Compound	Space group	Theory	Theoretical minimum direct band gap [eV]	lab value
LiGaSe2 (lithium gallium selenide)	P4_12_12	HSE06	3.12	LiGaSe2 (Pna21): band gap 3.3 eV (powder, diffuse reflectance)